According to HSE, LuIn2Al (space group P4/mmm) has a formation energy of -0.4 eV per atom. At the BEEF-vdW level, the silver copper antimonide AgCuSb (space group F4̄3m, no. 216) (-1.5% biaxial strain in the (001) plane) shows a lowest optical phonon at the zone centre (negative if imaginary) of 91.94 cm⁻¹. According to r²SCAN, InAl3Sb2As2 (space group Cm) (-1.6% biaxial strain in the (010) plane) has an energy relative to the unstrained cell of 5.516 meV/atom and a mean in-plane stress, positive in tension of -2.042 GPa. According to PBEsol+D3, Cu₂SiS₃ (space group Imm2, no. 44) (-1.5% biaxial strain in the (010) plane) has a volume of 17 Å³ per atom. At the LDA level, wurtzite indium phosphide (-2.4% uniaxial strain along [11-20]) shows a volume of 24 Å³ per atom. In experiments on unstrained InP (F-43m), the volume is 25.03 Å³/atom (diffraction). According to LDA, the tantalum phosphide Ta₂P₃ (space group P6̄m2, no. 187) (remark: doubtful: it includes the strain energy of another functional's geometry) has a formation energy of -0.7 eV per atom. According to N12, the rubidium gallium oxide RbGaO₂ (space group I4̄2d, no. 122) has a formation energy of -1.8 eV per atom. According to WC, HfSiC₂ (space group Cm, no. 8) has a calculated smallest direct gap of 0.812 eV.